| Formula | Symmetry | Case | measured | Theory | Remark | Result |
|---|---|---|---|---|---|---|
| SrHOBr | P6<sub>3</sub>mc | - | - | SevenNet-0 (machine-learned potential) | - | ΔH<sub>f</sub> -2.1 eV atom⁻¹ |
| sodium calcium hafnium telluride Na2CaHfTe4 | No. 10 | external pressure of 4 GPa | - | hybrid DFT (HSE06) | without LO-TO splitting | highest optical phonon frequency at Γ 234 cm-1 |
| Ba<sub>2</sub>AuAs | Fm-3m | - | - | HISS+SOC | - | calculated lowest direct bandgap 1.304 eV |
| MgO2 | Pa-3 | -1.5% biaxial strain in the (001) plane | - | SevenNet-0 (machine-learned potential) | - | E(ε) − E(0) 2.832 meV/atom; average in-plane normal stress (+ tensile, − compressive) -3.157 GPa |
| AuSnAs | R3m | - | - | DFT-PBEsol | - | ΔH<sub>f</sub> 0.1 eV atom⁻¹ |
| NaInTe<sub>2</sub> | P-3m1 | - | - | BEEF-vdW | doubtful: the pseudopotential, basis or grid may have caused an error; without LO-TO splitting | highest optical phonon frequency at Γ 151 cm-1 |
| InGaAlBAs<sub>3</sub>N | P1 | - | - | DFT-PBEsol | - | ΔH<sub>f</sub> -0.2 eV atom⁻¹ |
| La<sub>4</sub>As | Pm-3m | - | - | SevenNet-0 (machine-learned potential) | - | V/N 41 A^3/atom |
| Rb<sub>2</sub>KPdF<sub>6</sub> | I4/m | - | - | DFT-PBEsol | - | bulk modulus B<sub>0</sub> 36 GPa |
| CsRbHfCl<sub>4</sub>Br<sub>2</sub> | I-4m2 | - | - | DFT (LDA) | - | ΔH<sub>f</sub> -2.1 eV atom⁻¹ |
| Ag<sub>5</sub>Pt | Pmmm | - | - | r2SCAN+rVV10 | - | calculated VBM–CBM gap 0.0 eV |
| YPdGa<sub>2</sub> | R-3m | - | - | DFT-PBEsol | - | bulk modulus B<sub>0</sub> 96 GPa |
| 4H-Ge | - | under uniaxial strain of -1.6% in the [11-20] direction | unstrained Ge (Fd-3m): volume = 22.63 Å³/atom (298 K, diffraction) | SG4 | - | V/N 22 A^3/atom |
| GaAl<sub>3</sub>BP<sub>5</sub> | R3m | +2% equibiaxial strain in (0001), other strain components zero | - | DFT-PBEsol | - | lowest optical phonon frequency at Γ (imaginary shown as negative) 66.57 cm-1 |
| TaMo<sub>2</sub>N<sub>3</sub> | R32 | - | - | PET-OMat-S (machine-learned potential) | - | single-crystal elastic constant C44 160.4 GPa; ν<sub>H</sub> 0.287; aggregate compressional wave velocity V<sub>P</sub> 7.392 km/s; transverse elastic wave velocity in the polycrystal 4.041 km/s; θ<sub>D</sub> from elastic constants 614.2 K |
| Rh<sub>2</sub>ZnIn | P4/mmm | - | - | PET-OMat-S (machine-learned potential) | without LO-TO splitting | highest optical phonon frequency at Γ 196 cm-1 |
| Sn<sub>4</sub>PbS<sub>2</sub>Se<sub>3</sub> | Imm2 | P = 2 GPa | - | hybrid DFT (HSE06) | - | V/N 26 A^3/atom |
| Fe<sub>3</sub>Ir<sub>4</sub>Ga | P4/mmm | - | - | hybrid DFT (HSE06) | - | net spin moment 1.7 μB/atom |
| Ba5PbSr2Ta4O18 | P-6 | - | - | r2SCAN+rVV10 | - | effective mass of electrons 2.16 m₀ |
| AgCuF<sub>6</sub> | P312 | - | - | AM05+U | doubtful: the cell isn't fully relaxed | V/N 12 A^3/atom |
| PbSnS<sub>2</sub> | P6<sub>3</sub>mc | - | - | r2SCAN+rVV10 | without LO-TO splitting | highest optical phonon frequency at Γ 305 cm-1 |
| Fe<sub>3</sub>PtB<sub>2</sub> | Fmm2 | lattice fixed to that of Fe<sub>3</sub>NiB<sub>2</sub> | - | hybrid DFT (HSE06) | - | density of states within about 0.2 eV of the Fermi energy 0.256 states/eV per atom; spin polarisation near the Fermi level -24.75 %; maximum spin magnetic moment on a single atom 2.930 μ_B |
| Hf<sub>3</sub>VC<sub>2</sub>Si<sub>2</sub> | P3m1 | - | - | HISS | - | net spin moment 0.1 μB/atom |
| Cu<sub>6</sub>InSn | P-6m2 | - | - | DFT (r2SCAN) | - | density 9.156 g cm⁻³; mean NN distance 2.604 Å; unit-cell edge length a 5.487 Å; c-axis lattice parameter 4.277 Å; average of the 12 shortest interatomic distances from the Cu site 2.693 Å |
| Tl<sub>2</sub>ZrCl<sub>4</sub>IBr | Cm | - | - | DD-r2SCANH | - | calculated lowest direct bandgap 4.642 eV |
| ZrMo<sub>3</sub>S<sub>6</sub>Te<sub>2</sub> | P3m1 | - | - | rev-vdW-DF2 | - | net spin moment 0.0 μB/atom |
| AuCuIn<sub>4</sub> | P4/mmm | (110)-plane biaxial strain: -0.5% | - | DFT (r2SCAN) | - | density of states within about 0.2 eV of the Fermi energy 0.324 states/eV per atom; E(ε) − E(0) 0.305 meV/atom; average in-plane normal stress (+ tensile, − compressive) -0.364 GPa |
| MgZn<sub>2</sub>SSe<sub>2</sub> | Imm2 | - | - | PET-OMat-S+D3(BJ) (machine-learned potential) | - | ΔH<sub>f</sub> -0.9 eV atom⁻¹ |
| LuIr | P6<sub>3</sub>/mmc | - | LuIr (Pm-3m): volume = 18.50 Å³/atom (diffraction) | hybrid DFT (HSE06) | - | V/N 22 A^3/atom |
| ordered LiSn<sub>0.5</sub>Ge<sub>0.5</sub>Te<sub>2</sub> | Fmm2 | - | - | DFT-PBEsol | doubtful: it relaxed to a cell whose proportions differ from the given one's by over 8% | lowest optical phonon frequency at Γ (imaginary shown as negative) 32.46 cm-1 |
| TiVB4 | P6/mmm | 2 + 2 superlattice | - | DFT-PBEsol | - | V/N 8 A^3/atom |
| L10 NiFe | P4/mmm | sheared by +3.6% between the [001] and [100] axes | unstrained Fe0.5Ni0.5 (alloy, Fm-3m): saturation moment per atom = 1.56 μB (single crystal, 300 K, disordered, volume magnetization) | MS1 | - | net spin moment 1.7 μB/atom |